Calculated properties

In the lab, Mg0.5Zn0.5O (alloy, P63mc) shows a band gap of 4.5 eV (film). Calculations on ordered Mg0.5Zn0.5O (P3m1, No. 156) with RPBE yield a computed direct band gap of 1.790 eV.
Calculations on MgTaNbO6 (P-42_1m, No. 113) ((100) in-plane biaxial strain of -3%) with DFT-PBEsol yield a unit cell dimension c of 8.890 angstrom, a ρ of 6.571 g/cm3, an average nearest-neighbor distance of 1.969 angstrom, a shortest Mg–neighbor distance in the first coordination shell of 2.057 angstrom, a longest Mg–X distance (X = first-shell neighbor) of 2.079 angstrom and an out-of-plane strain ε⊥ for the (100) orientation of 3.393 %.
With DFT-r2SCAN, we obtain for Sc8InGaAl2N12 (P-1) (-4.5% biaxial strain in the (001) plane) (remark: doubtful) a mean high-frequency relative permittivity of 8.453 and a direction-averaged n(0) of 2.907.
With DFT-PBE, we obtain for anatase titanium dioxide (-2.25% [001] uniaxial strain, lateral dimensions fixed) an average nearest-neighbor distance of 1.940 angstrom, a shortest Ti–neighbor distance in the first coordination shell of 1.940 angstrom and a longest Ti–X distance (X = first-shell neighbor) of 1.987 angstrom.
Calculations on anhydrite (CaSO4) (Cmcm) with DFT-r2SCAN yield a conduction-band effective mass of 0.52 m_0.
Experimentally, unstrained NiSi (Pnma) has a volume of 12.09 Å³/atom (diffraction). Calculations on B20 NiSi (P213) (+2% biaxial strain in the (001) plane) with PET-OMat-S (machine-learned potential) yield an atomic volume of 12 Å^3/atom.
With PET-MAD-S 1.6+D3(BJ) (machine-learned potential), we obtain for KGe3P3 (Pmc2_1, No. 26) ((001) in-plane biaxial strain of -1.2%) a strain-induced change in total energy of 1.638 meV per atom and a mean in-plane stress σ∥ (positive = tensile) of -0.921 GPa.
Calculations on WMo2VTe8 (Pm, No. 6) ((001) in-plane biaxial strain of +1%) with PBE+D3(BJ) yield an atomic volume of 24 Å^3/atom.
With DFT (LDA), we obtain for InBN2 (P-4m2) (+1.5% uniaxial strain along [110], other dimensions held) (remark: without LO-TO splitting) a highest-frequency Γ mode without LO–TO splitting of 884 cm-1.
Calculations on ordered CuIn0.5Al0.5Se2 (I-4, No. 82) with DFT-PBEsol (remark: doubtful: the gap is so narrow that the bands may be inverted) yield a harmonic mean of the directional hole effective masses of 0.130 m_0.
Calculations on ordered In0.5Al0.5P (P3m1, No. 156) with DFT-PBE yield a harmonic mean of the directional hole effective masses of 0.291 m_0.
With DFT-PBEsol, we obtain for MgGa2S2Se2 (C2) (+1.5% biaxial strain in the (001) plane) a computed energy gap of 2.2 eV.
Calculations on YScTa2O8 (P2) with HSEsol yield a computed direct band gap of 5.769 eV.
Calculations on Ru3PtVSi5 (P4mm) with MACE-MPA-0 (machine-learned potential) yield a formation energy from the elements of -0.5 eV per atom.
Calculations on W2Ag (Fmmm, No. 69) (+1.5% [100] uniaxial strain, lateral dimensions fixed) with DFT-PBE yield a density of electronic states g(E) within roughly 0.2 eV on either side of the Fermi level of 0.731 states/eV per atom, an average Fermi velocity of 5.012 10⁵ m/s, a strain-induced change in total energy of 3.037 meV per atom and a tension-positive uniaxial stress of 4.841 GPa.
With EAM (force field), we obtain for TaMo (Cmmm) an atomic volume of 17 Å^3/atom.
Calculations on Ca2PH (P3m1, No. 156) with vdW-DF-cx yield a computed energy gap of 1.6 eV.
With PET-OMAD-S (machine-learned potential), we obtain for ordered Ta0.5Nb1.5CN (Pmm2, No. 25) ((001) in-plane biaxial strain of +0.5%) an atomic volume of 11 Å^3/atom.
Calculations on ZrVN2 (P-6m2) with revPBE yield a density of electronic states g(E) within roughly 0.2 eV on either side of the Fermi level of 0.488 states/eV per atom.
With rev-vdW-DF2, we obtain for CaSn3O4 (Cm) (at 2 GPa) an atomic volume of 16 Å^3/atom.
With vdW-DF2, we obtain for WTiO4 (Pmmm, No. 47) a density of electronic states g(E) within roughly 0.4 eV on either side of the Fermi level of 0.544 states/eV per atom.
With PBE+D3(BJ), we obtain for orthorhombic silicon disulfide (+2.4% equibiaxial strain in (001), other strain components zero) an average nearest-neighbor distance of 2.143 angstrom, a shortest Si–neighbor distance in the first coordination shell of 2.143 angstrom and a longest Si–X distance (X = first-shell neighbor) of 2.143 angstrom.
Calculations on FeNbS2Se2 (P-6m2, No. 187) with rVV10 yield an atomic volume of 20 Å^3/atom.
Calculations on Ta2MoCo9 (R3m, No. 160) ((0001) in-plane biaxial strain of -1.6%) with DFT-PBEsol yield a density of electronic states g(E) within roughly 0.4 eV on either side of the Fermi level of 0.956 states/eV per atom and a mean in-plane stress σ∥ (positive = tensile) of -10.09 GPa.
Calculations on GeBiSbSe4 (I-4m2) with PET-MAD-S 1.6 (machine-learned potential) yield an atomic volume of 27 Å^3/atom.
With DFT-PBE, we obtain for Ba3Ti2ZrO9 (Cmmm, No. 65) a formation energy from the elements of -3.2 eV per atom.
Calculations on ordered Zn0.5Hg0.5Se0.5Te0.5 (Pmm2, No. 25) (in the unit cell of CdHgSeTe) with DFT-PBE (remark: doubtful) yield a VRH shear modulus G of 15.95 GPa, an isotropic Young's modulus in the Voigt–Reuss–Hill (VRH) scheme of 39.17 GPa, a VRH Poisson's ratio of 0.228, a vL (polycrystal) of 2.775 km/s, a speed of sound (shear waves, polycrystal) of 1.648 km/s and a θD from elastic constants of 168.7 K.
Calculations on ordered InAs0.5Sb0.5 (P-4m2, No. 115) ((100) in-plane biaxial strain of -1.5%) with PET-OMAD-S+D3(BJ) (machine-learned potential) yield an atomic volume of 30 Å^3/atom.
With DFT-PBEsol, we obtain for ReO3-type tungsten trioxide (-3% uniaxial deformation along [110]) (remark: without LO-TO splitting) a highest-frequency Γ mode without LO–TO splitting of 628 cm-1.
With DFT-PBE, we obtain for PbSiCS (R3m, No. 160) (under 2 GPa) (remark: doubtful) a harmonic mean of the directional hole effective masses of 0.815 m_0.
Calculations on ordered Ba0.5Sr0.5F2 (P4/mmm, No. 123) (+2% equibiaxial strain in (100), other strain components zero) with DFT-HSE06 yield a computed energy gap of 8.3 eV.
Calculations on Hf4AlN3 (P6_3/mmc, No. 194) ((0001) in-plane biaxial strain of +1.5%) with DFT-PBEsol yield a density of electronic states g(E) within roughly 0.4 eV on either side of the Fermi level of 0.241 states/eV per atom.